DFT results

rVV10 run on rhombohedral NiO8ICl (R3), free-standing 2D crystal, thickness 1 layer finished: calculated band gap = 1.02 eV
LDA (VWN) run on 1T-Sc2CCl2 (P-3m1), sheet, 1 layer finished: calculated band gap = 0.77 eV
HSE06@PBE run on corundum-type gallium oxide, (0001) slab, 4.5 Å thick film finished: calculated band gap = 4.01 eV; vs experiment: bulk Ga2O3 (α, corundum, R-3c): band gap 5.1 eV
hybrid DFT (HSE06) run on Pb3S2Se (C2/m), (100) surface, 12.9 Å film finished: calculated band gap = 1.58 eV
DFT-PBE run on tetragonal Na2HgO2 (I4/mmm), (110) slab, 9.8 Å thick film finished: calculated band gap = 1.91 eV
hybrid DFT (HSE06) run on Al5In3Ga4Te2Se10, sheet finished: calculated band gap = 2.52 eV
hybrid DFT (HSE06) run on orthorhombic K2AuP (Cmcm) finished: calculated band gap = 1.53 eV
DFT-PBEsol run on hexagonal Ir3Pt (P6_3/mmc), (0001) slab, 9.0 Å thick film finished: calculated band gap = 0.00 eV
DFT (LDA) run on rhombohedral chromium tribromide finished: calculated band gap = 1.12 eV; vs experiment: optical gap 1.68 eV (4.2 K, optical absorption)
DFT (r2SCAN) run on orthorhombic TiNbO4 (Pnc2) finished: calculated band gap = 0.00 eV
PBE+D3(BJ) run on trigonal Li2SnN2 (P-3m1), (11-20) slab, 8.1 Å thick film finished: calculated band gap = 0.67 eV
DFT (r2SCAN) run on orthorhombic AuPTeI (Pmc2_1) finished: calculated band gap = 0.00 eV